{"compound": "PdCuSn2", "space_group": "Pmma", "method": "PET-MAD-S 1.6 (machine-learned potential)", "bulk elastic modulus [GPa]": 90}
{"compound": "Br1 Cl1 Cs1 I1 Sn1", "space_group": "Pmmm, No. 47", "system": "superlattice with a 2 + 2 repeat", "method": "PBEsol", "atomic volume [Å3/atom]": 38.4}
{"compound": "ordered Al₀.₅Ga₀.₅N", "space_group": "Pmn2₁, No. 31", "system": "superlattice with a 4 + 4 repeat", "method": "MACE-MPA-0 (machine-learned potential)", "atomic volume [Å3/atom]": 11.2}
{"compound": "Mo1 S2 Se2 W1", "space_group": "P3m1, No. 156", "system": "superlattice with a 2 + 2 repeat", "experiment": "Mo1 S2 Se2 W1 (alloy, P63/mmc): optical gap 1.74 eV (nanostructure, UV-Vis absorbance)", "method": "LDA", "calculated VBM–CBM gap [eV]": 0.55}
{"compound": "Pb", "space_group": "Fm-3m", "experiment": "volume 30.32 Å³/atom (diffraction)", "method": "LDA", "atomic volume [Å3/atom]": 29.0}
{"compound": "Ru2IrCo", "space_group": "I4/mmm", "method": "LDA", "mean density of states in a window of roughly ±0.4 eV centred on E_F [states/eV per atom]": 1.279}
{"compound": "ordered GaSe₀.₅S₀.₅", "system": "two-dimensional (2D) nanosheet, bilayer, parallel stacking, S over Ga", "method": "LDA", "remark": "doubtful", "conduction band minimum below the vacuum level [eV]": 3.93}
{"compound": "Bi1 Ge2 Sb1 Se5", "system": "two-dimensional (2D) nanosheet", "method": "RPBE", "calculated VBM–CBM gap [eV]": 0.71}
{"compound": "indium monoselenide (InSe)", "system": "two-dimensional (2D) nanosheet, 2L, θ = 180°, Se atop In", "method": "PBE+D3", "ionization energy [eV]": 5.65}
{"compound": "sodium tantalate (NaTaO₃)", "space_group": "Amm2, No. 38", "experiment": "NaTaO3 (orthorhombic perovskite, Pnma): band gap 4.0 eV", "method": "PBEsol", "calculated VBM–CBM gap [eV]": 2.29}
{"compound": "Ag1 Cd1", "space_group": "P6̄m2, No. 187", "system": "superlattice with a 3 + 3 repeat", "experiment": "Ag1 Cd1 (Pm-3m): volume 18.46 Å³/atom (diffraction)", "method": "PBE", "atomic volume [Å3/atom]": 19.8}
{"compound": "Ba2 O6 Sn1 Ta1", "space_group": "P4/mmm, No. 123", "system": "superlattice with a 1 + 1 repeat", "method": "MACE-MPA-0 (machine-learned potential)", "arithmetic mean of the Voigt and Reuss shear moduli [GPa]": 71.53, "polycrystalline Young's modulus (Hill) [GPa]": 173.1}